{"compound": "AgZnInSe3", "space_group": "Cm", "method": "r²SCAN", "bulk modulus [GPa]": 55}
{"compound": "BaCa2GaO4F", "space_group": "I4/mcm", "method": "r²SCAN", "mean electron effective mass [electron masses]": 0.45}
{"compound": "CaCrF6", "space_group": "R-3m", "method": "mBEEF", "volume [Å³ per atom]": 11.9, "experiment": "CaCrF6 (R-3): volume 14.54 Å³/atom (diffraction)"}
{"compound": "Mg4HfGeO8", "space_group": "C2/m", "method": "SevenNet-l3i5 (machine-learned potential)", "formation energy [eV per atom]": -2.64}
{"compound": "YGe2TaO8", "space_group": "I-4m2", "system": "[001] axis strained uniaxially by +1.5%", "method": "HSE03", "calculated smallest direct gap [eV]": 5.008}
{"compound": "MnFe6", "space_group": "C2/m", "system": "[010] axis strained uniaxially by +2%", "method": "PBEsol+DMFT", "remark": "not the ground state", "largest lasting moment of a d shell in the paramagnet [μB]": 0.704, "largest instantaneous moment of a d shell [μB]": 2.165, "mass enhancement of the quasiparticles": 1.933}
{"compound": "WIr2Co", "space_group": "Cmcm", "method": "MACE-MPA-0 (machine-learned potential)", "remark": "without LO-TO splitting", "highest zone-center phonon frequency [cm⁻¹]": 240}
{"compound": "CaCoNiSi2", "space_group": "I-4m2", "method": "r²SCAN", "remark": "doubtful: a missing or small moment may come from starting with too little spin, or none", "density of states within about 0.2 eV of the Fermi level [states/eV per atom]": 0.689}
{"compound": "Na2LiAg3C6", "space_group": "R32", "method": "DSH", "onset of strong absorption (10 per μm) [eV]": 5.253, "reflectance at 589 nm [%]": 8.358, "refractive index at 589 nm": 1.813, "extinction coefficient at 589 nm": 0.000, "refractive index at 193 nm": 2.036, "extinction coefficient at 193 nm": 0.814}
{"compound": "PbB2ZrO6", "space_group": "R-3", "method": "GGA-PBEsol", "mean electron effective mass [electron masses]": 0.78}
{"compound": "Pd6PbSb", "space_group": "Cm", "method": "r²SCAN", "density [g/cm³]": 12.09, "mean distance to the nearest neighbour [Å]": 2.823, "lattice constant a [Å]": 11.47, "lattice constant b [Å]": 8.093, "lattice constant c [Å]": 9.061, "β of the conventional cell [°]": 108.5}
{"compound": "Ti2ZrPd4Ge2Si2", "space_group": "Immm", "method": "r²SCAN", "volume [Å³ per atom]": 15.6}
{"compound": "K2CdGeSe3S", "space_group": "Cmc21", "method": "GGA-PBEsol", "formation energy [eV per atom]": -0.80}
{"compound": "NbW2Ge2Si4", "space_group": "Fmm2", "method": "PBEsol+DMFT", "largest lasting moment of a d shell in the paramagnet [μB]": 0.074, "largest instantaneous moment of a d shell [μB]": 1.700, "mass enhancement of the quasiparticles": 1.032}
{"compound": "La4PtSeS2", "space_group": "Imma", "system": "62% unlike-species pairs, Imma ordering", "method": "GGA-PBEsol", "bulk modulus [GPa]": 80}
{"compound": "VSeTe", "space_group": "P3m1", "method": "rVV10", "net magnetic moment [μB per atom]": 0.37}
{"compound": "Cd6Zn2Se5Te3", "space_group": "P3m1", "method": "mBJ", "calculated smallest direct gap [eV]": 1.254}
{"compound": "Sr4ZnCdO6", "space_group": "C2/m", "system": "under an applied pressure of 4 GPa", "method": "PET-MAD-S 1.6 (machine-learned potential)", "volume [Å³ per atom]": 14.9}
{"compound": "AlFeO3", "space_group": "R-3c", "method": "HSE", "calculated band gap [eV]": 2.81}
{"compound": "Sc3In3SnSe8", "space_group": "R-3m", "system": "under an applied pressure of 4 GPa", "method": "r²SCAN", "lattice constant a [Å]": 7.721, "lattice constant c [Å]": 21.44, "density [g/cm³]": 5.534, "mean distance to the nearest neighbour [Å]": 2.755, "shortest distance from In to its first shell of neighbours [Å]": 3.030, "longest distance from In to its first shell of neighbours [Å]": 3.051}
{"compound": "Sr3Mg2Ag2As4", "space_group": "P-3m1", "method": "r²SCAN+rVV10", "volume [Å³ per atom]": 24.8}
{"compound": "Ba3TaO6", "space_group": "C2/m", "method": "TPSS", "remark": "doubtful: it includes the strain energy of another functional's geometry", "formation energy [eV per atom]": -2.72}
{"compound": "MgSnCSe", "space_group": "Pmm2", "method": "MACE-MPA-0 (machine-learned potential)", "energy relative to the I212121 order [meV/atom]": 33.51}
{"compound": "Y2Pt6B", "space_group": "Fm-3m", "system": "in the unit cell of Sc2Pt6B", "method": "r²SCAN", "mean distance to the nearest neighbour [Å]": 2.282, "mean distance from the Y site to its 12 nearest neighbours [Å]": 2.893}